{"compound": "cesium copper chloride Cs2CuCl4", "space_group": "I4/mmm", "lab value": "saturation moment per atom = 0.1457 μB (along c, 2 K, magnetometry)", "method": "LDA", "magnetic moment per atom [μ_B/atom]": 0.00}